LiV₂O₄ spinel, -4.5% strain applied along the [001] axis; SCAN; magnetization M: 0.43 μB per atom
La₃Co₈B₂Si₄ (space group Fmmm); PBE; magnetization M: 0.00 μB per atom
CoCu (space group P-6m2), +2.25% biaxial strain parallel to (10-10); LDA (VWN); magnetization M: 0.77 μB per atom
Lu₂Ru₃Fe₃Si₄ (space group P2/m); vdW-DF-cx; magnetization M: 0.34 μB per atom
Fe₈Co₅Ni₃ (space group P2/m), (001) plane strained biaxially by +1.6%, remaining dimensions unchanged; PBEsol; magnetization M: 2.08 μB per atom
BaFeO₃ (space group Pm-3m), keeping the SrFeO₃ lattice; r2SCAN; magnetization M: 0.77 μB per atom [experiment: unstrained BaFeO3 (cubic perovskite, Pm-3m): saturation moment per atom 0.7 μB (powder, in a saturating field, magnetisation)]
CrSSe (space group P3m1); PBEsol; magnetization M: 0.70 μB per atom
layered perovskite Sr2RuO4 (space group I4/mmm); LAK; magnetization M: 0.29 μB per atom
Fe₂PtNi₉ (space group P4/mmm); revTPSS; magnetization M: 0.95 μB per atom
TaTi2RuO8 (space group Pmmm); r2SCAN; magnetization M: 0.09 μB per atom
FeO (space group Fm-3m), started as R-3m; PBE; magnetization M: 2.00 μB per atom
Fe2Co3Ni3 (space group P-4m2); SCAN; magnetization M: 1.63 μB per atom
MoVS₄ (space group P-6m2), +2% biaxial strain parallel to (0001); PBE+D3(BJ); magnetization M: 0.13 μB per atom
CrFeSTe (space group P3m1); PBE (remark: doubtful: the run may have ended in a false, metastable or unconverged electronic or spin state); magnetization M: 0.00 μB per atom
LiMnF3 (space group R-3), -0.5% biaxial strain in the (11-20) plane; r2SCAN; magnetization M: 0.00 μB per atom
YNiO3 (space group Pnma); HSE03; magnetization M: 0.20 μB per atom